Computed values

Crystal; Symmetry; System; Functional; Result; measured
orthorhombic ordered In0.75Ga0.25Te0.5Se0.5; F222; uniaxial strain ∥ [001]: +1%; WC; "elastic strain energy 0.397 meV per atom; uniaxial tensile stress (negative in compression) 0.426 GPa"; -
LuNbS6; -; two-dimensional structure, uniaxial strain of +3% in the sheet plane, transverse to the shortest primitive vector; PBEsol; workfunction 5.9 eV; -
trigonal ordered Ga0.5Al0.5As0.5Sb0.5; P3m1; under biaxial strain of -1.6% in the (0001) plane; GW (G0W0 from PBE); calculated lowest direct bandgap 0.903 eV; -
Cd2STe; P3m1; -; PBEsol; volume 29 Å³ per atom; -
cubic perovskite BaNbO3; -; -; PBEsol; volume 14 Å³ per atom; volume 13.18 Å³/atom (diffraction)
LuAu2In; Fm-3m; -; PET-OMAD-S (machine-learned potential); volume 20 Å³ per atom; volume 19.84 Å³/atom (diffraction)
ScIn2AlO6; Cm; +2% biaxial strain in the (010) plane, other dimensions held; LDA; m_e* 0.31 m_e; -
Ta2Nb3N5; P-6m2; +1.2% biaxial strain in the (0001) plane; PBEsol; "elastic strain energy 7.295 meV per atom; ⟨σ_∥⟩ (tension positive) 9.096 GPa"; -
trigonal VTaNbC3; P3m1; -; SevenNet-l3i5 (machine-learned potential); volume 11 Å³ per atom; -
tetragonal strontium titanate; I4/mcm; -; r2SCAN; "density 5.088 g/cc; average distance from each atom to its closest neighbor 2.103 Å; a 5.528 Å; unit-cell parameter c 7.839 Å; ⟨d_NN⟩ (Ti site, 6-fold coordination) 1.959 Å"; "a = 5.51, c = 7.798 Å (tetragonal, below 105 K); SrTiO3 (Pm-3m): density 5.123 g/cm³ (298 K)"
C; R-3m; -; LDA; lowest zone-center optical phonon frequency (negative if imaginary) 18.24 cm^-1; -
CuPt-ordered In0.5Al0.5P; -; under biaxial strain of -4.5% in the (0001) plane; PBE; calculated lowest direct bandgap 1.230 eV; In0.5Al0.5P (alloy, F-43m): smallest direct gap 2.61 eV (film, 6e+17 carriers per cm³, p-type cladding layer in laser structure, photoreflectance)